DFT results

Compound  Symmetry  Functional  Result  measured
monoclinic CsTlSiSe<sub>3</sub>  C2/m  hybrid DFT (HSE06)  calculated min. direct gap 3.07 eV  -
tetragonal CuCd<sub>2</sub>GaTe<sub>4</sub>  I-42m  HSE06, with r²SCAN's spin-orbit correction  calculated bandgap of the photodiode absorber 1.14 eV  -
Ti3ZnO  Cmcm  DFT (r2SCAN)  magnetic moment per atom 0.00 Bohr magnetons per atom  -
orthorhombic SrNiIn<sub>4</sub>  Cmcm  DFT (r2SCAN)  electron–phonon coupling constant times mean square phonon energy 49.3 meV²; α²F-weighted log-average phonon energy from r2SCAN, including any correction for SOC 9.9 meV  -
Cu2ZnSiSe4  Pmn21  AMSET without the carriers' screening of phonons (r²SCAN's bands fitted to HSE06's, with spin-orbit coupling)  POP share of the total hole scattering rate at 600 K (pure crystal) 96 %; best-to-worst-axis S²σ ratio at 600 K from AMSET, at the hole concentration that maximises the best-axis S²σ 3.3; p-type PF_max (AMSET, best axis, 600 K) 15.4 μW/(cm K²); σ (p = 10¹⁹ cm⁻³, 600 K, AMSET) 28 S/cm; hole mobility at p = 10¹⁹ cm⁻³ and 600 K (AMSET) 17 cm2/V·s  -
cubic Au<sub>3</sub>Tl<sub>2</sub>Te<sub>2</sub>  I2<sub>1</sub>3  r²SCAN+rVV10  magnetic moment per atom 0.00 Bohr magnetons per atom  -
orthorhombic In<sub>2</sub>VO<sub>5</sub>  Pna2<sub>1</sub>  r²SCAN+U  V/N 11.7 Å^3/atom  In2VO5 (Pnma): volume 11.62 Å³/atom (diffraction)
rhombohedral Y<sub>3</sub>CoO<sub>6</sub>  R-3  DFT (r2SCAN)  shear modulus 62 GPa; E 165 GPa  -